DFT results

[PBE] LiAgH2O2 (No. 6): Li-site bond length averaged over the 7 nearest neighbours = 2.302 angstrom
[PBE] ordered PtNiGe0.5Si1.5 (No. 6), +2% uniaxial strain parallel to [100]: average volume per atom = 14 Å³ per atom
[HSEsol] MnPS3, free-standing 2D crystal: net magnetic moment μ = 0.2 μB per atom
[PBEsol] ordered SrZr0.5Hf0.5O3 (No. 124) (remark: doubtful): hole conductivity effective mass (directional harmonic mean) = 2.613 m_e
[PET-OMAD-S+D3(BJ) (machine-learned potential)] Te-I, strained +3% in shear between [1-100] and [0001] (remark: doubtful: it relaxed to a cell whose proportions differ from the given one's by over 8%): lowest q = 0 optical phonon frequency ν_opt (minus sign if imaginary) = 47.28 1/cm
[PET-OMat-S (machine-learned potential)] CdPtCl6 (No. 166) (remark: doubtful: it includes the strain energy of another functional's geometry): E_f = -0.9 eV/atom
[HSE06] RbAsF6 (No. 148): calculated minimum direct band gap = 7.462 eV
[PBEsol] ZrNbMoN3 (No. 11), under uniaxial strain of +2% in the [001] direction, other dimensions fixed: average distance from each atom to its closest neighbor = 2.184 angstrom, minimum first-shell coordination distance d_min of N = 2.162 angstrom, longest center-to-vertex distance in the N coordination polyhedron = 2.259 angstrom
[PBE] AlN (Fm-3m): average volume per atom = 8 Å³ per atom; vs measured: AlN (P63mc): volume 10.43 Å³/atom (diffraction)
[PBEsol] Cs2InTiH6 (No. 225): net magnetic moment μ = 0.1 μB per atom
[RPBE] MnCrF4 (Cmmm): net magnetic moment μ = 0.2 μB per atom
[SevenNet-l3i5 (machine-learned potential)] HgS (P63mc): average volume per atom = 27 Å³ per atom; vs measured: HgS (F-43m): volume 25.05 Å³/atom (diffraction)
[PET-OMat-S (machine-learned potential)] InGa2BSb4 (No. 156): bulk elastic modulus = 48 GPa
[HSE06@PBE] AgCl (No. 63), lattice parameters set to InCl values: calculated E_gap = 2.5 eV; vs measured: unstrained AgCl (Fm-3m): band gap 3.0 eV
[PBE] ordered Ta0.4Nb0.6N (No. 8): density of states within about 0.2 eV of the Fermi energy = 0.075 states/eV per atom
[PET-OMat-S (machine-learned potential)] Pt2TlZn (No. 123): C11 = 160.7 GPa, C12 = 88.45 GPa, C13 = 106.9 GPa, C33 = 139.3 GPa, C44 = -20.18 GPa